rubidium sodium indium iodide Rb2NaInI4 [P2/m]
functional: DD-r2SCANH
calculated energy band gap: 4.53 eV

H4 I1 N1 [Imm2]
functional: r2SCAN+D3(BJ)-ATM
remark: without LO-TO splitting
highest-frequency Γ mode without LO–TO splitting: 3437 cm⁻¹

manganese zinc sulfide MnZnS2 [P-4m2]
functional: LDA+U
bulk modulus B0: 33 GPa

NaAlSe2 [C2], +1.2% uniaxial strain along [010]
functional: MACE-MPA-0 (machine-learned potential)
atomic volume: 37.0 Å³ per atom
measured: unstrained NaAlSe2 (C2/c): volume = 24.88 Å³/atom (diffraction)

gamma''-NbNi3, +2% uniaxial deformation along [001], cell otherwise fixed
functional: r2SCAN+rVV10
mean density of states in a window of roughly ±0.2 eV centred on EF: 0.403 states/eV per atom
Fermi-surface average of vF: 4.169 10⁵ m/s
energy relative to the unstrained structure: 4.958 meV per atom
longitudinal stress in uniaxial tension (+) or compression (−): 6.585 GPa

r-BN [R3m], +1% (0001) biaxial strain
functional: rev-vdW-DF2
atomic volume: 9.0 Å³ per atom
measured: unstrained BN (F-43m): volume = 5.91 Å³/atom (diffraction)

Hf3Ru2Co [P4/mmm]
functional: PET-OMat-S (machine-learned potential)
atomic volume: 16.6 Å³ per atom

TaW intermetallic [Fd-3m]
functional: PBEsol
remark: without LO-TO splitting
highest-frequency Γ mode without LO–TO splitting: 199 cm⁻¹

hafnium titanium tin carbide HfTiSn2C4 [P3m1], -2% (11-20) biaxial strain
functional: r2SCAN
lowest optical phonon frequency at Γ (imaginary shown as negative): 60.90 cm⁻¹
mean electronic dielectric constant ε∞: 10.77
directionally averaged long-wavelength refractive index: 3.281

NiAgIn intermetallic [F-43m]
functional: PET-OMat-S (machine-learned potential)
atomic volume: 18.9 Å³ per atom

Ti4NiPd intermetallic [Cmmm]
functional: r2SCAN
atomic volume: 15.2 Å³ per atom

TiOs2Ge [Fm-3m]
functional: rSCAN
atomic volume: 14.1 Å³ per atom

Ir3InAl2 intermetallic [P4/mmm]
functional: PET-OMat-S (machine-learned potential)
remark: without LO-TO splitting
highest-frequency Γ mode without LO–TO splitting: 400 cm⁻¹

Ag2 Cd1 S1 Se3 Si1 [Cm], +2% (001) biaxial strain
functional: HSE06
remark: without LO-TO splitting
highest-frequency Γ mode without LO–TO splitting: 472 cm⁻¹

lithium indium gallium selenide Li2InGaSe4 [I-4]
functional: SOGGA11
me*: 0.43 m_e

Ge1 Mg2 Se6 Si1 [R3]
functional: LDA
remark: doubtful: it includes the strain energy of another functional's geometry
formation energy per atom: -0.58 eV/atom

tantalum zinc gallium silicide TaZnGaSi [I-4m2]
functional: r2SCAN
volumetric mass density: 9.618 g/cm3
average nearest-neighbor distance: 2.598 Å
length of lattice vector a: 3.674 Å
c: 8.806 Å
average of the 12 shortest interatomic distances from the Si site: 2.777 Å

TiO2-II, -1.5% (001) biaxial strain
functional: r2SCAN
longest Ti bond length in the first coordination shell: 2.060 Å
lattice strain Δd/d0 of the (001) planes: 1.273 %

scandium bismuth oxide Sc2BiO2 [I4/mmm]
functional: SevenNet-0 (machine-learned potential)
atomic volume: 17.9 Å³ per atom

NbVMo [P3m1]
functional: PBEsol
ρ0λ averaged over transport directions: 5.700 10⁻¹⁶ Ω m²
bulk resistivity × MFP, basal plane: 5.599 10⁻¹⁶ Ω m²
c-axis resistivity–mean free path product: 5.913 10⁻¹⁶ Ω m²
Poisson's ratio from the Hill-averaged bulk and shear moduli: 0.367
speed of sound (longitudinal, polycrystalline): 5.840 km/s
polycrystalline transverse sound velocity: 2.675 km/s
measured: NbVMo (alloy, Im-3m): Poisson's ratio = 0.375 (Hill average of constants from in-situ neutron diffraction)

ceria (CeO2) [Fm-3m], -2.4% (001) biaxial strain, out-of-plane dimension fixed
functional: HSEsol
calculated direct band gap: 3.918 eV
measured: unstrained CeO2 (cubic fluorite, Fm-3m): smallest direct gap = 3.27 eV (powder, UV-vis absorption)

tungsten ruthenium carbide WRu3C4 [R3m]
functional: PBEsol
lowest optical phonon frequency at Γ (imaginary shown as negative): 142.2 cm⁻¹

nickel zinc fluoride NiZnF4 [I-4]
functional: PBEsol+SOC
max. atomic spin moment ms: 1.624 μB
maximum absolute m_orb over all atomic sites: 0.931 μB

hafnium tin oxide HfSnO4 [Pmn2_1]
functional: HSE06
calculated direct band gap: 2.790 eV